r2SCAN gives HfAu (Pmma) a density of 16.30 g/cm³, a mean distance to the nearest neighbour of 2.888 Å, a lattice constant a of 4.828 Å, a lattice constant b of 3.175 Å, a lattice constant c of 4.989 Å and a mean distance from the Hf site to its 12 nearest neighbours of 3.027 Å. PBEsol gives TiNi2Al (P4/mmm) a resistivity from phonons at 300 K (in the basal plane) of 65.85 μΩ cm, a resistivity from phonons at 300 K (along c) of 47.85 μΩ cm, an electron-phonon coupling constant λ of 1.192 and an electrons' mean free path at 300 K of 2.549 nm. HSE06 predicts that BaMnFeP2 (I-4m2) has a largest spin moment on one atom of 4.074 μB. r2SCAN predicts that TiN ((111)-plane biaxial strain: -2.4%) has a resistivity from phonons at 300 K (in the basal plane) of 13.68 μΩ cm, a resistivity from phonons at 300 K (along c) of 14.91 μΩ cm, an electron-phonon coupling constant λ of 0.694 and an electrons' mean free path at 300 K of 4.375 nm. In the lab, unstrained TiN (face-centred cubic, Fm-3m) shows a resistivity of 21.7 μΩ cm and a resistivity of 25 μΩ cm (298 K). r2SCAN gives HfAl₂Mn₃ (P4/mmm) (+1.8% shear, axes [100] and [001]) a lowest optical phonon at the zone centre (negative if imaginary) of 116.0 cm⁻¹. r2SCAN predicts that Mg₂AuAg (I-4m2) has a density of 8.330 g/cm³, a mean distance to the nearest neighbour of 2.823 Å, a lattice constant a of 3.993 Å, a lattice constant c of 8.838 Å and a shortest distance from Au to another atom of 2.823 Å. HSE06 gives BaCuZnIn (R3m) (cell parameters taken from BaPtZnIn) a density of states within about 0.2 eV of the Fermi level of 0.598 states/eV per atom and a mean Fermi velocity of 4.709 10⁵ m/s. PET-MAD-S 1.6+D3(BJ) (machine-learned potential) gives InGa₂Al₃Sb₆ (P3m1) (under biaxial strain of +2% in the (11-20) plane, other dimensions fixed) (remark: without LO-TO splitting) a highest zone-center phonon of 312 cm-1. SCAN predicts that AgCu₃Al₂ (P3m1) has a density of states within about 0.2 eV of the Fermi level of 0.304 states/eV per atom. PBEsol gives CoAg₅ (Cmmm) (remark: not the ground state) a density of states within about 0.2 eV of the Fermi level of 0.756 states/eV per atom, a shear modulus (Hill average) of 37.97 GPa, a Young's modulus (Hill average) of 103.5 GPa, a largest spin moment on one atom of 1.719 μB, a Poisson's ratio (Hill average) of 0.363 and a longitudinal speed of sound in a polycrystal of 4.094 km/s. PBEsol predicts that ZnO (under biaxial strain of +1.6% in the (11-20) plane, other dimensions fixed) has a lowest optical phonon at the zone centre (negative if imaginary) of 90.84 cm⁻¹. r2SCAN predicts that hcp Fe (P6₃/mmc) ((11-20)-plane biaxial strain: -1.5%) has a lowest optical phonon at the zone centre (negative if imaginary) of 252.8 cm⁻¹. PBEsol predicts that InAlWO6 (P-31c) (+2% biaxial strain in the (0001) plane) (remark: without LO-TO splitting) has a highest zone-center phonon of 788 cm-1. r2SCAN gives Pt₃Ge₂ (P-3m1) a volume of 17.0 Å³/atom. Measurements on Pt3Ge2 (Pnma) find a volume of 15.83 Å³/atom (diffraction). LDA gives SiCl4 (I-42m) a volume of 24.6 Å³/atom. OFR2 predicts that ordered HfTa₀.₅Nb₀.₅Si (Immm) has a density of states within about 0.4 eV of the Fermi level of 0.486 states/eV per atom.